Computed values

When AgAlTiSe4 [I-4, No. 82] is calculated with DFT-LDA, the theoretical bandgap energy is 0.91 eV.
We ran HSE06 hybrid DFT on Ti3SiO [Cmcm, No. 63] and found that its theoretical bandgap energy is 0.00 eV.
When InSbSe4 [P2/m, No. 10] is calculated with HSE06+D3(BJ), the theoretical bandgap energy is 0.00 eV.
We ran HSE06 hybrid DFT on Ca3SrTa2O9 [P-3m1, No. 164] and found that its theoretical bandgap energy is 4.60 eV.
When ScPb2TaO6 [I4/m] is calculated with DD-r2SCANH, the theoretical bandgap energy is 3.76 eV.
When ScPt5As [P4/mmm, No. 123] (keeping the ScPt5P lattice) is calculated with HSE06 hybrid DFT, the theoretical bandgap energy is 0.00 eV.
We ran HSE06 hybrid DFT on In2Si2O7 [Fd-3m] and found that its theoretical bandgap energy is 3.78 eV.
When Sn3Pb5O8 [Cm] is calculated with HSE06 hybrid DFT, the theoretical bandgap energy is 2.52 eV.
When ScZrTaO6 [P-31c, No. 163] is calculated with GGA-PBEsol, the theoretical bandgap energy is 3.34 eV.
When NbW2Mo8 [C2/m, No. 12] (under biaxial strain of -2.4% in the (010) plane) is calculated with HSE03, the theoretical bandgap energy is 0.00 eV.
When Nb4Mo3Ni2 [P-3m1, No. 164] (uniaxial strain ∥ [1-100]: -0.75%) is calculated with HISS, the theoretical bandgap energy is 0.00 eV.
We ran HSE06 hybrid DFT on CaCuP [Amm2, No. 38] and found that its theoretical bandgap energy is 0.00 eV. As measured, CaCuP (hexagonal, planar Cu-P sheets, P63/mmc) has a band gap of 0.9 eV (film, optical transmission and reflection).
We ran HSE06 hybrid DFT on Sr2Ir4InGe3 [P-4m2, No. 115] (keeping the Ca2Ir4InGe3 lattice) and found that its theoretical bandgap energy is 0.00 eV.
When ordered La2Ru2Al0.5Ga0.5 [C2, No. 5] (under biaxial strain of -1.2% in the (100) plane) is calculated with r2SCAN meta-GGA, the theoretical bandgap energy is 0.00 eV.
When C7H3ClN2O2 [P-1, No. 2] (pressurized to 3 GPa) is calculated with DFT-LDA, the theoretical bandgap energy is 2.36 eV.
When Pb2SO [Pmma, No. 51] (keeping the Ba2SO lattice) is calculated with HSE06 hybrid DFT (remark: doubtful: so small a gap may close between the k-points), the theoretical bandgap energy is 0.04 eV.
When beta-MoGe2 [I4/mmm] (+3% uniaxial strain along [100]) is calculated with vdW-DF-cx, the theoretical bandgap energy is 0.00 eV. Measurements on unstrained MoGe2 (phase not stated) find a band gap of 0 eV (metallic, no gap).
When In6GaAs7 [R3, No. 146] (keeping the In6GaP7 lattice) is calculated with evGW0@r2SCAN, the theoretical bandgap energy is 1.13 eV.
We ran GGA-PBEsol on CrIr2Ni9 [P4/mmm] and found that its theoretical bandgap energy is 0.00 eV.
When Ba2AgAuIn [Pmmm, No. 47] is calculated with GGA-PBEsol, the theoretical bandgap energy is 0.00 eV.
We ran r2SCAN meta-GGA on Ti3VPt2Si3 [P3m1, No. 156] and found that its theoretical bandgap energy is 0.00 eV.
When Ta2MoAl7Co [Cm] is calculated with r2SCAN meta-GGA, the theoretical bandgap energy is 0.00 eV.
When La2S2HF [P-6m2, No. 187] is calculated with HSE06 hybrid DFT, the theoretical bandgap energy is 2.88 eV.
When CH4N2S [P21/c, No. 14] is calculated with HISS, the theoretical bandgap energy is 6.09 eV.